Computed values

DFT-PBEsol predicts that Ti₃Ge₂SiN₈ (space group R3m, no. 160) has an E_form of -0.93 eV/atom.
SevenNet-0+D3(BJ) (machine-learned potential) gives C₅H₄Br₂OS₂ (space group C2/c, no. 15) an E_form of -0.24 eV/atom.
DFT (r2SCAN) predicts that HgGe2SnSe4 (space group Cmmm) has an E_form of -0.18 eV/atom.
GAM gives BaVF₆ (space group R3̄, no. 148) (remark: doubtful) an E_form of -3.27 eV/atom.
DFT-PBEsol predicts that ScNiCr2O6 (space group R3) (remark: not the ground state) has an E_form of -2.10 eV/atom.
MACE-MPA-0 (machine-learned potential) predicts that KBi₂NbO₆ (space group R3, no. 146) has an E_form of -1.94 eV/atom.
RPA@PBEsol gives TiAg (space group Pm3̄m, no. 221) (remark: doubtful: it includes the strain energy of another functional's geometry) an E_form of 0.13 eV/atom. Experiment gives TiAg (P4/nmm) a formation enthalpy of -3.199 kJ/mol (powder, direct synthesis calorimetry).
hybrid DFT (HSE06) predicts that LaCr2SiGeC (space group P4mm) has an E_form of -0.30 eV/atom.
DFT-PBEsol predicts that CoAg (space group R-3m) (spins ferromagnetic) has an E_form of 0.45 eV/atom.
PET-OMAD-S (machine-learned potential) predicts that Mg₂Sc₂Ti (space group I4/mmm, no. 139) (remark: doubtful: it relaxed to a cell whose proportions differ from the given one's by over 8%) has an E_form of 0.00 eV/atom.
DFT-PBEsol gives In₂Al₂P₃Sb (space group R3m, no. 160) an E_form of -0.23 eV/atom.
DFT-PBEsol gives MoSTe (space group Imma, no. 74) an E_form of -0.14 eV/atom.
r2SCAN+D3(BJ) predicts that K2AgAuS2 (space group C2/m) has an E_form of -0.87 eV/atom.
MACE-MPA-0 (machine-learned potential) gives Ba₅Bi₂OSe (space group P4/mmm, no. 123) an E_form of -1.54 eV/atom.
GAM predicts that Fe₁₄AlPb (space group Cmmm, no. 65) (remark: doubtful: it includes the strain energy of another functional's geometry) has an E_form of 0.16 eV/atom.
DFT-PBEsol predicts that Ca₂Lu₂O₅ (space group P4/mmm, no. 123) has an E_form of -3.01 eV/atom.
LDA+SOC predicts that Sc₃Hf₂TaIr₆ (space group Cmmm, no. 65) has an E_form of -0.87 eV/atom.
DFT (r2SCAN) gives MgCaSTe (space group Amm2) an E_form of -1.60 eV/atom.
hybrid DFT (HSE06) predicts that Sn₂HgZnS₄ (space group Cm, no. 8) has an E_form of -0.41 eV/atom.
LAK predicts that Pd₂Te₃ (space group R3̄m, no. 166) (remark: doubtful: it includes the strain energy of another functional's geometry) has an E_form of -0.18 eV/atom.
DFT-PBEsol gives Y₃Ru₄Sb (space group R3̄m, no. 166) an E_form of -0.31 eV/atom.
DFT (r2SCAN) gives Mg₂HgSe₂Te (space group Cm, no. 8) an E_form of -0.94 eV/atom.
DFT-PBEsol gives La3Zn2Ga4 (space group C2/m) an E_form of -0.59 eV/atom.
PBEsol+D3(BJ) predicts that germanium carbide (GeC) (space group R3m, no. 160) (remark: doubtful: it includes the strain energy of another functional's geometry) has an E_form of 0.33 eV/atom.